r2SCAN+rVV10 predicts that K3Tl2PaSe6 [C2/m] has an atomic volume of 30.0 Å^3/atom.

r2SCAN predicts that Cs2TlScF6 [Fm-3m, no. 225] has an atomic volume of 20.6 Å^3/atom.

r2SCAN+U+rVV10 predicts that C4H12CoO9 [Cc] has an atomic volume of 8.3 Å^3/atom.

r2SCAN+U predicts that Fe38O39 [P-1, no. 2] has an atomic volume of 10.3 Å^3/atom.

r2SCAN predicts that Hf3Mn2In3 [P-62m, no. 189] has an atomic volume of 19.8 Å^3/atom.

r2SCAN predicts that Ta2P [Pnnm, no. 58] has an atomic volume of 15.8 Å^3/atom.

r2SCAN+rVV10 gives La6PtSe3S2 [C2/m, no. 12] an atomic volume of 27.2 Å^3/atom.

r2SCAN gives Ti3Mn2Ge3 [P63/mcm] an atomic volume of 15.2 Å^3/atom.

r2SCAN gives Sc4Ni5Zn [P4/mmm, no. 123] an atomic volume of 14.8 Å^3/atom.

r2SCAN predicts that Sc5Co2Pd [I4/mcm, no. 140] has an atomic volume of 18.8 Å^3/atom.

r2SCAN predicts that Na3B3O4(OH)4 [Cc, no. 9] has an atomic volume of 9.4 Å^3/atom. Measurements on it find a volume of 9.50 Å³/atom (293 K, diffraction).

r2SCAN gives SrPd2O4 [I41/a] an atomic volume of 13.2 Å^3/atom.